| formula | symmetry | system | functional | remark | result | measured |
|---|---|---|---|---|---|---|
| Sn2Ge3Te5 | Cm | +0.8% biaxial strain in the (001) plane | GGA-PBE | - | cell length a 14.64 Å; b-axis lattice constant 4.367 Å; unit-cell edge length c 11.04 Å; volumetric mass density 5.987 g cm⁻³; mean nearest-neighbour (NN) spacing 2.932 Å; shortest Ge–neighbor distance in the first coordination shell 2.870 Å | - |
| Bi2FeAlO6 | R3 | - | GGA-PBEsol | - | cell length a 5.474 Å; unit-cell edge length c 13.56 Å; volumetric mass density 8.451 g cm⁻³; mean nearest-neighbour (NN) spacing 1.996 Å; shortest Bi–neighbor distance in the first coordination shell 2.307 Å; first-shell Bi bond distance (max.) 2.458 Å | - |
| Ag₄Cd₂InPd | R3̄m | at 6 GPa | GGA-PBE | - | cell length a 4.633 Å; unit-cell edge length c 22.95 Å; volumetric mass density 10.24 g cm⁻³; mean nearest-neighbour (NN) spacing 2.803 Å; shortest Ag–neighbor distance in the first coordination shell 2.764 Å; first-shell Ag bond distance (max.) 3.321 Å | - |
| HfO₅W | I4mm | at 3 GPa | GGA-PBE | doubtful | cell length a 5.313 Å; average distance from the Hf site to its 5 nearest neighbors 2.013 Å | - |
| CeCo₂LaSi₂ | P4mm | -0.5% biaxial strain in the (001) plane | GGA-PBEsol | - | cell length a 3.963 Å; unit-cell edge length c 6.953 Å; volumetric mass density 6.890 g cm⁻³; mean nearest-neighbour (NN) spacing 2.518 Å; shortest Co–neighbor distance in the first coordination shell 2.290 Å; first-shell Co bond distance (max.) 2.316 Å | - |
| ZrTiO4 | I-4m2 | - | GGA-PBE | - | cell length a 3.919 Å; unit-cell edge length c 10.26 Å; volumetric mass density 4.278 g cm⁻³; mean nearest-neighbour (NN) spacing 1.999 Å | ZrTiO4 (orthorhombic, Pbcn): density = 5.15 g/cm³ (theoretical density from unit cell) |
| CuAl2-type FeZr₂ | - | - | r2SCAN meta-GGA | - | cell length a 6.226 Å; unit-cell edge length c 5.748 Å; volumetric mass density 7.104 g cm⁻³; mean nearest-neighbour (NN) spacing 2.698 Å; shortest Zr–neighbor distance in the first coordination shell 2.698 Å; first-shell Zr bond distance (max.) 2.698 Å | a = 6.369, c = 5.591 Å (powder X-ray diffraction) |
| Al₂GaInN₄ | P6̄m2 | - | r2SCAN meta-GGA | - | cell length a 3.453 Å; unit-cell edge length c 8.965 Å; volumetric mass density 5.282 g cm⁻³; mean nearest-neighbour (NN) spacing 1.994 Å; shortest In–neighbor distance in the first coordination shell 1.994 Å; first-shell In bond distance (max.) 1.994 Å | - |
| C₃Hf₂NZr₂ | R3̄m | - | GGA-PBE | - | cell length a 3.293 Å; unit-cell edge length c 32.18 Å; volumetric mass density 9.714 g cm⁻³; mean nearest-neighbour (NN) spacing 2.308 Å; shortest Hf–neighbor distance in the first coordination shell 2.313 Å; first-shell Hf bond distance (max.) 2.350 Å | - |
| ordered Hf₀.₅Ti₀.₅Si₂ | Amm2 | +0.75% uniaxial strain along [100] | GGA-PBE | - | cell length a 3.644 Å; b-axis lattice constant 3.605 Å; unit-cell edge length c 14.10 Å; volumetric mass density 6.074 g cm⁻³; mean nearest-neighbour (NN) spacing 2.544 Å; shortest Si–neighbor distance in the first coordination shell 2.415 Å | - |
| AsGa₄InSb₄ | R3m | -2% biaxial strain in the (0001) plane | GGA-PBEsol | - | cell length a 4.233 Å; unit-cell edge length c 53.67 Å; volumetric mass density 5.717 g cm⁻³; mean nearest-neighbour (NN) spacing 2.602 Å; shortest As–neighbor distance in the first coordination shell 2.548 Å; first-shell As bond distance (max.) 2.624 Å | - |
| Cr₂O₉SrTa₂ | Aea2 | - | PBE+U | - | cell length a 5.563 Å; b-axis lattice constant 24.33 Å; unit-cell edge length c 5.557 Å | - |
| Ho2NiGa12 | P4/nbm | - | GGA-PBE | - | cell length a 6.001 Å; unit-cell edge length c 15.37 Å | - |
| AlAs₂In₂Sb | P3m1 | at 1 GPa | r2SCAN meta-GGA | - | cell length a 4.293 Å; unit-cell edge length c 10.62 Å; volumetric mass density 5.178 g cm⁻³; mean nearest-neighbour (NN) spacing 2.607 Å; shortest In–neighbor distance in the first coordination shell 2.612 Å; first-shell In bond distance (max.) 2.731 Å | - |
| CaSn2CdO4 | Pm | at 1.5 GPa | DFT-LDA | - | cell length a 4.996 Å; b-axis lattice constant 3.617 Å; unit-cell edge length c 7.681 Å; volumetric mass density 5.571 g cm⁻³; mean nearest-neighbour (NN) spacing 2.116 Å; shortest O–neighbor distance in the first coordination shell 2.032 Å | - |
| S₂SnZn | Pm | +1% uniaxial strain along [100] | rVV10 | - | cell length a 4.483 Å; b-axis lattice constant 3.929 Å; unit-cell edge length c 6.115 Å; volumetric mass density 3.944 g cm⁻³; mean nearest-neighbour (NN) spacing 2.394 Å; shortest Sn–neighbor distance in the first coordination shell 2.675 Å | - |